IrZnF$_{6}$ (2$\bar{1}$$\bar{1}$6) surface [R$\bar{3}$, No. 148] by r²SCAN → surface formation energy 0.50 J/m2
SnAu$_{4}$Ag$_{5}$ (10$\bar{1}$) surface [P$\bar{1}$, No. 2] by r²SCAN → surface formation energy 0.85 J/m2
Hf$_{7}$CeO$_{16}$ (010) surface [P1, No. 1] by r2SCAN+rVV10 → surface formation energy 1.54 J/m2
HgAg$_{3}$ [P6$_{3}$/mmc, No. 194] by r²SCAN → ΔE$_{f}$ 0.01 eV per atom
DyLi$_{3}$P$_{2}$ [P$\bar{3}$m1, No. 164] by r²SCAN (remark: 4f moments left out) → magnetization M 0.00 μB per atom
ZrAl3-type Pd$_{3}$Mn (116) surface by r²SCAN → surface formation energy 1.66 J/m2
corundum-type titanium(III) oxide (11$\bar{2}$0) surface [R$\bar{3}$c, No. 167] by r²SCAN → vacuum work function 3.74 eV [experiment: Ti2O3 (R-3c): work function 3.9 eV (single crystal, (10-12) face, UHV cleaved)]
stannite GaZn$_{2}$CuSe$_{4}$ [I$\bar{4}$2m, No. 121] by AMSET without the carriers' screening of phonons (r2SCAN's bands fitted to HSE06's, with spin-orbit coupling) → POP share of the total hole scattering rate at 600 K (pure crystal) 96 %, ratio of the maximum p-type power factor along the best axis to the worst-axis power factor at the same carrier concentration (AMSET, 600 K) 1.0, maximum p-type power factor along the best axis at 600 K from AMSET 17.0 μW/(cm K²), hole conductivity σ$_{p}$ from AMSET (10¹⁹ holes/cm³, 600 K) 25 S/cm, μ$_{p}$ from AMSET at 600 K and 10¹⁹ holes/cm³ 16 cm² V⁻¹ s⁻¹
Ga$_{2}$La$_{4}$O$_{9}$ cuspidine by HSE06 → ΔE$_{f}$ -3.08 eV per atom
Al$_{3}$AuNb$_{2}$ [P6$_{3}$/mmc, No. 194] by r²SCAN → magnetization M 0.00 μB per atom
tetragonal thallium indium diselenide [I4/mcm, No. 140] by ensemble Monte Carlo (on r2SCAN's valleys corrected by HSE06) → peak electron drift velocity 0.63 10⁷ cm/s, electric field to reach 90% of the maximum electron drift velocity 70 kV/cm, Monte Carlo electron mobility along the field 68 cm² V⁻¹ s⁻¹, average energy per electron in an electric field of 100 kV/cm 0.484 eV, mean electron velocity over the first 50 nm of travel (E = 100 kV/cm) 0.75 10⁷ cm/s, electron drift velocity v$_{d}$ at E = 100 kV/cm 0.63 10⁷ cm/s
CdCu$_{2}$GeTe$_{2}$Se$_{2}$ [C2, No. 5] by Boltzmann equation in r2SCAN → fraction of the phonon thermal conductivity carried by interband tunneling at 300 K (r2SCAN BTE) 2.11 %, lattice thermal conductivity anisotropy κ$_{max}$/κ$_{min}$ at 300 K (r2SCAN) 1.2, smallest principal value of the lattice thermal conductivity tensor at 300 K calculated with the r²SCAN functional 3.52 W/mK, mean phonon Γ/ω (r2SCAN, 300 K) 2.5 %, average κ$_{L}$ at 300 K (BTE, r2SCAN) 3.87 W/mK
Al$_{3}$Zr$_{3}$C (331) surface [Fd$\bar{3}$m, No. 227] by r²SCAN → surface formation energy 1.93 J/m2
Be$_{2}$CdSe$_{3}$ [Fdd2, No. 43] by r2SCAN+rVV10 → volume per atom 20.3 A^3/atom
half-Heusler MgAuSn [F-43m] by r²SCAN → bulk elastic modulus 80 GPa
BiAg$_{2}$O$_{3}$ [Pnn2, No. 34] by strained cells' levels (r2SCAN, without spin-orbit coupling) → conduction-band deformation potential 5.5 eV
TiLi$_{11}$P$_{5}$ [Cm, No. 8] by r²SCAN → clamped-ion dielectric permittivity ε(∞) 7.66, wavenumber of the lowest optical phonon at the Γ point 54 cm-1, maximum phonon frequency ω$_{max}$ at Γ (with NAC) 518 cm-1, average frequency of the IR-active modes 75 cm-1
Al$_{6}$Ge$_{5}$ [R$\bar{3}$c, No. 167] by r²SCAN → volume per atom 20.1 A^3/atom
ZnSc$_{2}$S [Cmcm, No. 63] by r²SCAN → modulus of rigidity 51 GPa, modulus of elasticity 130 GPa
murdochite-type Ni6MnO8 [Fm-3m] by Boltzmann equation in r2SCAN+U → coherence fraction κ$_{C}$/κ$_{L}$ at 300 K (r2SCAN+U, BTE) 2.95 %, mean relative phonon linewidth at 300 K (BTE, r2SCAN+U) 1.59 %
3R beta-CuSCN [R3m] by DD-r2SCANH with spin-orbit coupling → DD-r²SCANH direct–fundamental gap difference E$_{g}$,dir − E$_{g}$ 0.54 eV
PdSbAs [Pmn21] by r2SCAN+rVV10 → ΔE$_{f}$ -0.33 eV per atom
Sn$_{5}$Te$_{6}$ [C2/m, No. 12] by r2SCAN+rVV10 → ΔE$_{f}$ -0.25 eV per atom
zircon-type BVO by r2SCAN, harmonic → frequency of the lowest-lying optic mode at the Brillouin-zone centre (r²SCAN, imaginary taken as negative) 65 cm-1, highest Γ-point phonon frequency without LO-TO splitting (r2SCAN) 877 cm-1, r2SCAN frequency of the softest cell-doubling mode (imaginary shown as negative) 32 cm-1, largest-magnitude imaginary frequency in the r2SCAN phonon spectrum (shown as negative, 0 if none) 0 cm-1, highest lattice vibrational frequency from the r2SCAN meta-GGA 930 cm-1, avg. phonon freq. (DFT, r2SCAN) 342 cm-1 [experiment: highest zone-centre phonon 858 cm⁻¹ (Raman)]
PdK$_{2}$Se$_{2}$ [Immm, No. 71] by r2SCAN+rVV10 → volumetric mass density 4.30 g/cc, decomposition energy (negative if stable) -62 meV/atom, atomisation energy per atom 3.39 eV per atom
Bi$_{2}$Ca$_{4}$O$_{9}$ [P$\bar{3}$c1, No. 165] by DD-r2SCANH with spin-orbit coupling → calculated bandgap 4.16 eV
FeZnLa$_{2}$O$_{6}$ (20$\bar{2}$5) surface [R$\bar{3}$, No. 148] by r²SCAN → surface formation energy 1.04 J/m2
TiCrO$_{4}$ [P2$_{1}$/c, No. 14] by r2SCAN+U → magnetization M 0.33 μB per atom
Sc$_{2}$ZnO$_{4}$ [Fd$\bar{3}$m, No. 227] by HSE06 → volume per atom 11.9 A^3/atom
In$_{3}$AgP$_{2}$Te$_{2}$ [P$\bar{4}$m2, No. 115], temperature: 300 by HSE06 → lattice thermal conductivity along the c axis at 300 K (BTE, HSE06) 1.61 W/mK
sulvanite-type copper tantalum selenide by Boltzmann equation in r2SCAN+rVV10 → fraction of the phonon thermal conductivity carried by interband tunneling at 300 K (r2SCAN BTE) 1.48 %, highest-to-lowest directional ratio of lattice thermal conductivity κ$_{l}$ at 300 K obtained by solving the BTE with r2SCAN force constants 1.00, κ$_{lat}$ along the lowest-conductivity axis (T = 300 K, r2SCAN+rVV10) 6.29 W/mK, mean fractional phonon linewidth at T = 300 K from r²SCAN Boltzmann transport calculations 1.84 %, average κ$_{L}$ at 300 K (BTE, r2SCAN) 6.29 W/mK
NiTh$_{2}$C$_{2}$ [I4/mmm, No. 139] by r²SCAN → ΔE$_{f}$ -0.46 eV per atom